Simulation summary

HfSnO4 in P-4m2 | LAK (remark: doubtful: it includes the strain energy of another functional's geometry) | ΔEf -2.85 eV/atom
GeBiSbSe4 in I-4m2 | r2SCAN (remark: doubtful: it includes the strain energy of another functional's geometry) | ΔEf -0.19 eV/atom
Al6AsSb5 in Cm | rSCAN (remark: doubtful: it includes the strain energy of another functional's geometry) | ΔEf -0.32 eV/atom
GeBi2S2Te2 in Cm | r2SCAN | ΔEf -0.15 eV/atom
ordered Hg0.4Cd0.6S0.4Se0.6 in R3m | r2SCAN (remark: doubtful: it includes the strain energy of another functional's geometry) | ΔEf -0.53 eV/atom
HfNiSi4 in R-3m | LDA (remark: doubtful: it includes the strain energy of another functional's geometry) | ΔEf -0.43 eV/atom
WMoO4 in Cmmm | LDA | ΔEf -2.39 eV/atom
lead titanate (PbTiO3) in P4mm | PBE (remark: doubtful: it relaxed to a cell whose proportions differ from the given one's by over 8%) | ΔEf -2.35 eV/atom [observed: formation enthalpy -1198.7 kJ/mol (macedonite, 298.15 K)]
Co2InCrO5 in P6_3/mmc | PBE+U | ΔEf -1.63 eV/atom
ordered ZnS0.5Se0.5 in Ima2 | optB88-vdW | ΔEf -0.89 eV/atom
LaPd2Ge2 in I4/mmm | SevenNet-0 (machine-learned potential) | ΔEf -0.88 eV/atom
Tb2CrMnO6 in P2_1/c | PBE+U | ΔEf -3.11 eV/atom
Y2PdInSn4 in P4/mmm | LAK (remark: doubtful: it includes the strain energy of another functional's geometry) | ΔEf -0.36 eV/atom
ordered W0.25Mo0.75Te2 in Imm2 | PBEsol (remark: doubtful: it includes the strain energy of another functional's geometry) | ΔEf -0.20 eV/atom
Re3C in Cmcm | SCAN (remark: doubtful: it includes the strain energy of another functional's geometry) | ΔEf 0.21 eV/atom
Ti2PtAg in P4/mmm | PBE | ΔEf -0.41 eV/atom
CdAg2Sn in Fm-3m | PBEsol | ΔEf 0.04 eV/atom
paraelectric lithium niobate | WC (remark: doubtful: it includes the strain energy of another functional's geometry) | ΔEf -2.62 eV/atom [observed: LiNbO3 (rhombohedral, R3c): formation enthalpy -1342 kJ/mol (powder, 298 K, oxide melt solution calorimetry with thermochemical cycle)]
Rb2CsScF6 in I4/m | SevenNet-l3i5 (machine-learned potential) | ΔEf -3.32 eV/atom
ScYGaN3 in Cm | PBEsol | ΔEf -1.27 eV/atom
PdPtSbBi in P3m1 | PBEsol (remark: doubtful: it includes the strain energy of another functional's geometry) | ΔEf -0.35 eV/atom
IrCu in P-6m2 | PBE | ΔEf 0.12 eV/atom
BaAu2PAs in I4mm | SevenNet-0 (machine-learned potential) | ΔEf -0.60 eV/atom
LiGaNCl in R3m | PBE+D3(BJ) | ΔEf -0.92 eV/atom
zirconium diphosphide (ZrP2) in P6/mmm | LAK (remark: doubtful: it includes the strain energy of another functional's geometry) | ΔEf -0.23 eV/atom
ScP2 in P6/mmm | LDA | ΔEf -0.62 eV/atom
Sn2Si5Ge7 in Imm2, Imm2 atomic arrangement with 29% mixed pairs | PET-OMAD-S (machine-learned potential) | ΔEf 0.04 eV/atom
TaRuN in P4/nmm | PET-OMat-S (machine-learned potential) | ΔEf -0.64 eV/atom
Pb2Bi in P6_3/mmc | PET-OMAD-S (machine-learned potential) | ΔEf 0.01 eV/atom
La2Mn17C2 in C2/m | PBE | ΔEf 0.01 eV/atom
TiPb3O6 in P4/mmm | PBEsol | ΔEf -1.60 eV/atom
Al2B3N3P2 in Cm | PBE | ΔEf -0.56 eV/atom